Computed values

Al₄CuRh (space group I422), Au_Rh center, 1 in 4 | LDA | near-Fermi-level density of states (DOS, window half-width ≈ 0.4 eV): 0.410 states/eV per atom
β-cobalt | PBEsol | near-Fermi-level density of states (DOS, window half-width ≈ 0.4 eV): 1.142 states/eV per atom | spin polarisation of the electronic states near the Fermi level: -60.56 % | highest spin moment of any atom: 1.669 Bohr magnetons; vs measured: Co (cubic close-packed (fcc), nanocrystalline, Fm-3m): ordered moment = 1.8 μB (film, 21.6 nm, for Co, 300 K, SQUID magnetometry)
MoReS₈W₂ (space group Pmm2), neutral V_W center (site 2 of 2), 24-atom cell | PBE+D3(BJ) (remark: doubtful: the cells may differ in a second way, such as a distortion that only some of them made, so their differences needn't come from the stated change) | near-Fermi-level density of states (DOS, window half-width ≈ 0.4 eV): 0.504 states/eV per atom
Al₂B₂N₃P (space group Imm2) | PBE+D3(BJ) | near-Fermi-level density of states (DOS, window half-width ≈ 0.4 eV): 0.077 states/eV per atom
WAl12 (space group Im-3) | PBE | near-Fermi-level density of states (DOS, window half-width ≈ 0.4 eV): 0.314 states/eV per atom
Ta3W4 (space group R3), neutral W-on-Ta antisite, 35-atom cell | PBE | near-Fermi-level density of states (DOS, window half-width ≈ 0.4 eV): 0.568 states/eV per atom
diiron boride (Fe₂B) (space group I4/mcm), Mn_Fe center, 25% Mn | r2SCAN | near-Fermi-level density of states (DOS, window half-width ≈ 0.4 eV): 0.513 states/eV per atom | spin polarisation of the electronic states near the Fermi level: -25.93 % | total magnetization of the cell: 9.71 Bohr magnetons | highest spin moment of any atom: 2.805 Bohr magnetons
B2 RuSc (space group Pm3̄m) | LDA | near-Fermi-level density of states (DOS, window half-width ≈ 0.4 eV): 0.840 states/eV per atom